Computed values

Crystal & Symmetry & System & lab value & Functional & Remark & Result \\
\hline
MoRu & P4/nmm & - & - & DFT-HSE06 & - & electronic DOS in a window of about ±0.2 eV centered on the Fermi energy 0.703 states/eV per atom; mean magnitude of the group velocity on the Fermi surface 4.530 10⁵ m/s \\
BaSiN2 & I-42d & - & - & WC & - & softest optical mode frequency at q = 0 (negative if unstable) 92.20 1/cm \\
ordered ZnSe0.75Te0.25 & Cm & - & - & DFT-PBEsol & without LO-TO splitting & maximum zone-center phonon frequency (no LO-TO splitting) 215 1/cm \\
Zr3Ir6FeCo2 & C2/m & - & - & DFT-r2SCAN & not the ground state; doubtful: it relaxed to a cell whose proportions differ from the given one's by over 8% & electronic DOS in a window of about ±0.4 eV centered on the Fermi energy 0.592 states/eV per atom; spin polarization P close to the Fermi level -32.08 %; Hill-averaged shear modulus G_H 98.85 GPa; Young's modulus E in the Hill approximation 258.9 GPa; max. Γ phonon freq. (computed cell) 261.1 1/cm; highest spin moment of any atom 3.308 Bohr magnetons \\
CdZnGe & Cmcm & - & - & DFT (LDA) & doubtful: this method may have relaxed the cell to another structure than the given one & electronic DOS in a window of about ±0.2 eV centered on the Fermi energy 0.205 states/eV per atom \\
ordered In0.25Ga0.5Al0.25Sb & R3m & - & - & DFT-PBEsol & - & Hill-averaged shear modulus G_H 26.05 GPa; Young's modulus E in the Hill approximation 66.40 GPa; elastic stiffness coefficient c11 86.72 GPa; elastic stiffness coefficient c12 32.50 GPa; elastic stiffness coefficient c13 26.94 GPa; elastic stiffness coefficient c33 95.73 GPa \\
BaCuAs & P-6m2 & - & - & PET-OMAD-S (machine-learned potential) & without LO-TO splitting & maximum zone-center phonon frequency (no LO-TO splitting) 185 1/cm \\
ordered In0.25Ga0.75N & Amm2 & +1% (001) biaxial strain & In0.25Ga0.75N (alloy, P63mc): band gap 2.55 eV (film, 105 nm, 295 K, optical transmission) & DFT-r2SCAN & - & computed VBM–CBM gap 1.14 eV \\
ordered MgSiP0.5Sb1.5 & C2 & - & - & MACE-MPA-0 (machine-learned potential) & - & bulk modulus B 51 GPa \\
Ba2AgCuP2 & P-6m2 & - & - & DFT-HSE06 & - & atomic volume 25.0 Å3/atom \\
ZnO & - & uniaxially strained by -0.5% along [1-100] & unstrained ZnO (P63mc): volume 11.90 Å³/atom (293 K, diffraction) & DFT-r2SCAN & - & atomic volume 11.8 Å3/atom \\
LaScO3 & P-6m2 & - & LaScO3 (Pnma): static permittivity 30 (298 K) & SOGGA & - & static dielectric constant ε_0 16.4 \\
Cr3Si-type Nb3Si & - & +2% (001) biaxial strain & unstrained Nb3Si (Ni3P type): density 7.3 g/cm³ & DFT-r2SCAN & - & ρ_calc 7.495 g cm⁻³; average distance from each atom to its closest neighbor 2.616 Å; smallest first-neighbour distance of silicon 2.840 Å; longest Si bond length in the first coordination shell 2.897 Å; ε_⊥ (normal to the (001) plane) -1.405 % \\
LaMnSbO6 & P312 & - & - & DFT-HSE06 & - & formation energy -2.21 eV atom⁻¹ \\
AgAuAl2O4 & P-6m2 & at 2.5 gigapascals & - & DFT-r2SCAN & without LO-TO splitting & maximum zone-center phonon frequency (no LO-TO splitting) 812 1/cm \\
In2GeS & R-3m & using the In2SiS cell parameters & - & DFT-r2SCAN & without LO-TO splitting & maximum zone-center phonon frequency (no LO-TO splitting) 190 1/cm \\